DFT results

* BaMn2Sn2 in I4/mmm, +1.5% shear strain between [100] and [001]: HISS computed band gap 0.0 eV
* 1T-HfSe2 in P-3m1, -1% uniaxial strain along [0001]: r2SCAN+rVV10 computed band gap 0.8 eV [experiment: unstrained HfSe2 (P-3m1): band gap 1.0 eV (295 K, scanning tunnelling spectroscopy)]
* Mn₂FeCoAl₈ in I4/mmm, tetragonal: HISS computed band gap 0.0 eV
* Hf2WIn in P4/mmm: AM05 computed band gap 0.0 eV
* Cd₅Se₂Te₃ in R3m, rhombohedral: HISS computed band gap 1.4 eV [experiment: CdSe0.4Te0.6 (alloy): band gap 1.32 eV (minimum of gap versus composition)]
* SrAlSiN₃ in P2₁, monoclinic: BLYP computed band gap 3.5 eV
* Cd₃SnSe₄ in I4̄2m, tetragonal, +2% uniaxial strain along [100]: HSEsol computed band gap 1.5 eV
* CaMn₂P₂ in P3̄m1, trigonal, -0.75% uniaxial strain along [0001]: PBEsol+DMFT computed band gap 0.0 eV
* In₃Ga₅P₂As₆ in R3m, rhombohedral, +1.6% biaxial strain in the (0001) plane: GW (G₀W₀@r2SCAN) computed band gap 0.7 eV
* lanthanum fluorosulfide (LaSF) in P6̄m2, hexagonal: HSE06 computed band gap 2.6 eV [experiment: LaSF (P4/nmm): optical gap 2.8 eV (at an unstated temperature)]
* GaAl₃B₂P₆ in P3m1, trigonal, on the lattice of GaAl3B2As6: mTASK computed band gap 1.4 eV
* MgTe in Pmmn: DD-RSH-CAM computed band gap 3.7 eV [experiment: MgTe (phase not stated): band gap 3.6 eV]
* Sr₂In₂O₂Te₃ in C2/m, monoclinic: HSE06 computed band gap 1.2 eV
* MgBi4O8 in P-1, +1% biaxial strain in the (001) plane: r2SCAN+D3(BJ)-ATM computed band gap 1.0 eV
* Cs2LiScCl6 in Fm-3m, at 1 GPa: HSE12s computed band gap 5.7 eV
* Si₂GeSSe₅ in P3m1, trigonal: rVV10 computed band gap 0.0 eV